First-principles data

compound  symmetry  case  experiment  functional  result
AlTaO4  P-4m2, tetragonal  P = 2.5 GPa  AlTaO4 (C2/m) at ambient pressure: volume 11.73 Å³/atom (diffraction)  PBEsol  V/N 9.6 Å³/atom
ZnSnN2  R3m  +1% biaxial strain in the (0001) plane  -  PBEsol  energy difference ΔE with respect to the unstrained lattice 2.463 meV atom⁻¹; average in-plane normal stress (+ tensile, − compressive) 3.047 GPa
TiNbV2N4  P3m1, trigonal  -  -  LDA  electronic DOS in a window of about ±0.2 eV centered on the Fermi energy 0.443 states/eV per atom
Cs4SnO4  C2/c, monoclinic  -  -  MACE-MPA-0 (machine-learned potential)  formation enthalpy -1.58 eV/atom